Computed values

Within DFT-r2SCAN, orthorhombic Lu2 O4 Sr1 (No. 63) (remark: without LO-TO splitting) is found to have a top zone-centre optical mode of 621 1/cm.
Within DFT-PBEsol, tetragonal Cu3 Li5 (No. 123) (remark: without LO-TO splitting) is found to have a top zone-centre optical mode of 382 1/cm.
Within DFT-PBEsol, Ca2Co2BSi (Immm) (-1% biaxial strain in the (100) plane) (remark: without LO-TO splitting) is found to have a top zone-centre optical mode of 844 1/cm.
α-Mg2C3 (-3.6% biaxial strain in the (001) plane) was studied in DFT-PBEsol (remark: without LO-TO splitting), where its top zone-centre optical mode equals 1784 1/cm.
orthorhombic Al1 As2 In3 P2 (No. 38) (+1% uniaxial strain along [001]) was studied in DFT-r2SCAN (remark: without LO-TO splitting), where its top zone-centre optical mode equals 360 1/cm.
Within DFT-PBEsol, tetragonal La1 O8 V2 Y1 (No. 119) (remark: without LO-TO splitting) is found to have a top zone-centre optical mode of 893 1/cm.
Within HSE12s, tetragonal Ca1 Cl8 Sr3 (No. 139) (remark: without LO-TO splitting) is found to have a top zone-centre optical mode of 215 1/cm.
TeSe2 (C2) was studied in HSE06+D3 (remark: without LO-TO splitting), where its top zone-centre optical mode equals 237 1/cm.
rhombohedral Cu1 Ga2 La1 (No. 166) was studied in DFT-PBEsol (remark: without LO-TO splitting), where its top zone-centre optical mode equals 212 1/cm.
Within PET-OMAD-S (machine-learned potential), In4GaSb5 (Imm2) (-2.4% biaxial strain in the (001) plane) (remark: without LO-TO splitting) is found to have a top zone-centre optical mode of 206 1/cm.
rhombohedral Ag1 Lu2 Sc3 Se8 (No. 160) was studied in DFT-PBEsol (remark: without LO-TO splitting), where its top zone-centre optical mode equals 281 1/cm.
Within DFT-HSE06, rhombohedral Sb (No. 166) (+1.12% shear strain between [1-100] and [0001]) (remark: without LO-TO splitting) is found to have a top zone-centre optical mode of 167 1/cm. Experiment gives unstrained Sb (rhombohedral beta-phase (grey arsenic type), R-3m) a highest zone-centre phonon of 149.2 cm⁻¹ (Raman spectroscopy).